InSnGaF6 (indium tin gallium fluoride) (P3) by rev-vdW-DF2 => cell volume per atom 16.2 Å^3/atom
MgHfN2 (P3m1) by r2SCAN => cell volume per atom 12.4 Å^3/atom
Pd5PbP (palladium lead phosphide) (P4/mmm) by PET-MAD-S 1.6 (machine-learned potential) => cell volume per atom 16.1 Å^3/atom
C14H10Br4FeS9 (P-1), at 4 GPa by r²SCAN+D3(BJ) => cell volume per atom 13.2 Å^3/atom [experimental value: C14H10Br4FeS9 (P-1) at ambient pressure: volume = 16.32 Å³/atom (296 K, diffraction)]
Ti2SnN (titanium tin nitride) (P63/mmc), (0001) in-plane biaxial strain of -1% by PET-MAD-S 1.6 (machine-learned potential) => cell volume per atom 14.3 Å^3/atom
Ba3Ga4Ge2 (barium gallium germanide) (C2/m), (001) in-plane biaxial strain of +0.75% by MACE-MPA-0 (machine-learned potential) => cell volume per atom 28.6 Å^3/atom
Ga2Se2Te (P1) by PBEsol => cell volume per atom 26.6 Å^3/atom [experimental value: Ga2Se2Te (I41md): volume = 28.26 Å³/atom (diffraction)]
B19 IrW (Pmma), +1.2% axial strain in the [001] direction by r2SCAN => cell volume per atom 15.0 Å^3/atom [experimental value: unstrained IrW (Pmma): volume = 14.78 Å³/atom (diffraction)]
intermetallic Sc3Ir2Ag3 (P-62m) by r²SCAN+SOC => cell volume per atom 18.3 Å^3/atom
Na2IrF6 (sodium iridium fluoride) (P-31m), at 10 GPa by HISS => cell volume per atom 11.6 Å^3/atom
Cu2S4SiSr (P-42c) by PET-OMat-S (machine-learned potential) => cell volume per atom 21.5 Å^3/atom
HfFe4Co (F-43m) by LDA => cell volume per atom 11.8 Å^3/atom
intermetallic PtCoNi (P3m1) by PBEsol => cell volume per atom 12.3 Å^3/atom
AgInSTe (I212121) by PET-MAD-S 1.6+D3(BJ) (machine-learned potential) => cell volume per atom 28.2 Å^3/atom
rutile MnO2 by r2SCAN => cell volume per atom 9.2 Å^3/atom [experimental value: volume = 9.21 Å³/atom (diffraction)]
SrO2 (strontium oxide) (Pnma), (001) in-plane biaxial strain of -0.8% by PET-OMat-S (machine-learned potential) => cell volume per atom 17.7 Å^3/atom [experimental value: unstrained SrO2 (I4/mmm): volume = 13.76 Å³/atom (diffraction)]
L12 Al3Pu, (001) in-plane biaxial strain of +4.5% by rVV10 => cell volume per atom 20.5 Å^3/atom
LaIrNbO6 (lanthanum iridium niobium oxide) (P-31c) by SevenNet-l3i5 (machine-learned potential) => cell volume per atom 14.2 Å^3/atom
K2NiF4-type Ca2GeO4, (001) in-plane biaxial strain of +0.75% by revTPSS => cell volume per atom 11.9 Å^3/atom [experimental value: unstrained Ca2GeO4 (Pnma): volume = 14.46 Å³/atom (295 K, diffraction)]
intermetallic BaSrPt2Pb6 (Amm2) by PET-OMAD-S (machine-learned potential) => cell volume per atom 29.0 Å^3/atom
PbGe2SeTe2 (Immm) by PET-OMat-S (machine-learned potential) => cell volume per atom 28.2 Å^3/atom
Co2Zn2SnSi (Amm2) by r2SCAN => cell volume per atom 15.1 Å^3/atom
As4Mg2SiSn (I-4), (100) in-plane biaxial strain of +1% by PET-MAD-S 1.6 (machine-learned potential) => cell volume per atom 25.8 Å^3/atom
AlGa2N2P (P3m1) by r²SCAN-L => cell volume per atom 13.7 Å^3/atom
Ti7Te (Fm-3m), at 6 GPa by PBEsol => cell volume per atom 16.0 Å^3/atom
KLaHf2O6 (potassium lanthanum hafnium oxide) (Fm-3m) by r2SCAN => cell volume per atom 13.7 Å^3/atom
MoPt5Cu4 (P4/mmm), +2% biaxial strain in the (001) plane by EAM (force field) => cell volume per atom 13.5 Å^3/atom
BaSr2CaMg4Co4Ge8 (I4/mmm) by PBEsol => cell volume per atom 20.0 Å^3/atom
intermetallic NiPd2Sn4 (Cm), (010) in-plane biaxial strain of -3% by MACE-MPA-0 (machine-learned potential) => cell volume per atom 19.8 Å^3/atom
AgAlO2 (Pna21), +1% uniaxial strain along [010] by PET-MAD-S 1.6+D3(BJ) (machine-learned potential) => cell volume per atom 12.7 Å^3/atom [experimental value: unstrained AgAlO2 (Pna21): volume = 12.73 Å³/atom (diffraction)]
C6H8Cl2N2Pd (P2/c), -1% biaxial strain in the (010) plane by r²SCAN+rVV10 => cell volume per atom 10.9 Å^3/atom [experimental value: unstrained C6H8Cl2N2Pd (P2/c): volume = 11.60 Å³/atom (296 K, diffraction)]
Cd2ZnC10N4O8H14Cl4 (P-1) by LDA => cell volume per atom 11.3 Å^3/atom